DFT results

Q: What does rev-vdW-DF2 give for a neutral selenium vacancy (VSe) (site 3 of 5) in a sheet of ordered PtS0.75Se1.25 (36-atom host supercell)?
A: The calculated maximum bandgap in the neighbourhood of the Fermi energy is 0.569 eV and the calculated gap between the highest occupied and lowest unoccupied levels is 0.569 eV.

Q: What does DD-r2SCANH give for Rb2KTlI4 (space group #10)?
A: The calculated maximum bandgap in the neighbourhood of the Fermi energy is 5.552 eV and the calculated gap between the highest occupied and lowest unoccupied levels is 5.552 eV.

Q: What does HSE06 give for a chlorine-for-selenium substitution (ClSe) in orthorhombic SnSe (space group #62) (Cl doping level: 12.5%)?
A: The calculated maximum bandgap in the neighbourhood of the Fermi energy is 0.586 eV and the calculated gap between the highest occupied and lowest unoccupied levels is 0.000 eV.
Measurements on undoped SnSe (Pnma) find a band gap of 0.86 eV (300 K, indirect).

Task: estimate the PBEsol result for a potassium-for-calcium substitution (KCa) in CaSnO3 (space group #148) (substitution level 1/6).
Answer: calculated maximum bandgap in the neighbourhood of the Fermi energy 2.859 eV and calculated gap between the highest occupied and lowest unoccupied levels 0.000 eV
In the lab, undoped CaSnO3 (R-3) shows a band gap of 4.4 eV (powder, optical absorption).

Q: What does PBEsol give for a nanosheet of HfSe2?
A: The calculated maximum bandgap in the neighbourhood of the Fermi energy is 0.433 eV and the calculated gap between the highest occupied and lowest unoccupied levels is 0.433 eV.

Task: estimate the HISS+SOC result for a neutral zinc interstitial (Zn_i) in Hg3Zn3S4Se2 (space group #8) (36-atom host supercell) (remark: doubtful: a label or description may not fit the structure that was computed).
Answer: calculated maximum bandgap in the neighbourhood of the Fermi energy 0.966 eV and calculated gap between the highest occupied and lowest unoccupied levels 0.966 eV

Q: What does r²SCAN give for a neutral barium interstitial (Ba_i) in Ba2RuN2 (space group #139) (25-atom host supercell)?
A: The calculated maximum bandgap in the neighbourhood of the Fermi energy is 0.290 eV and the calculated gap between the highest occupied and lowest unoccupied levels is 0.000 eV.

Q: What does r²SCAN give for a hydrogen-for-oxygen substitution (HO) (site 3 of 4) in CaGa4O7 (space group #15) (substitution level 1/14)?
A: The calculated maximum bandgap in the neighbourhood of the Fermi energy is 3.260 eV and the calculated gap between the highest occupied and lowest unoccupied levels is 0.000 eV.

Task: estimate the DD-r2SCANH result for a tin-for-silicon substitution (SnSi) in ilmenite-type ZnSiO3 (space group #148) (Sn doping level: 12.5%).
Answer: calculated maximum bandgap in the neighbourhood of the Fermi energy 6.862 eV and calculated gap between the highest occupied and lowest unoccupied levels 6.862 eV

Task: estimate the HSE06 result for TeSO4 (space group Cc).
Answer: calculated maximum bandgap in the neighbourhood of the Fermi energy 4.305 eV and calculated gap between the highest occupied and lowest unoccupied levels 4.305 eV

Q: What does HSE06 give for a neutral lead antisite on the bismuth site (PbBi) (site 2 of 3) in PbBi3Fe3TiO12 (space group #1) (40-atom host supercell) (remark: not the ground state)?
A: The calculated maximum bandgap in the neighbourhood of the Fermi energy is 1.159 eV, the calculated gap between the highest occupied and lowest unoccupied levels is 0.985 eV, the net spin magnetization integrated over the cell is 29 μ_B and the largest on-site spin moment is 3.990 μ_B.

Task: estimate the SOGGA result for delafossite CuInO2 (space group #166).
Answer: calculated maximum bandgap in the neighbourhood of the Fermi energy 0.358 eV and calculated gap between the highest occupied and lowest unoccupied levels 0.358 eV

Q: What does vdW-DF give for an indium-for-cadmium substitution (InCd) (site 1 of 3) in ordered Cd0.75Zn0.25Se (space group #6) (substitution level 1/12)?
A: The calculated maximum bandgap in the neighbourhood of the Fermi energy is 0.759 eV and the calculated gap between the highest occupied and lowest unoccupied levels is 0.000 eV.

Q: What does DD-r2SCANH give for InSiTe3 (space group #162)?
A: The calculated maximum bandgap in the neighbourhood of the Fermi energy is 1.115 eV and the calculated gap between the highest occupied and lowest unoccupied levels is 1.115 eV.

Task: estimate the DD-r2SCANH result for neutral hydrogen in an interstitial position (H_i) in Mg3Cd2ZnS6 (space group #156) (48-atom host supercell).
Answer: calculated maximum bandgap in the neighbourhood of the Fermi energy 1.946 eV and calculated gap between the highest occupied and lowest unoccupied levels 0.000 eV

Q: What does PBEsol give for a neutral selenium vacancy (VSe) (site 1 of 6) in BaB2SiSe6 (space group #1) (30-atom host supercell)?
A: The calculated maximum bandgap in the neighbourhood of the Fermi energy is 1.426 eV and the calculated gap between the highest occupied and lowest unoccupied levels is 1.426 eV.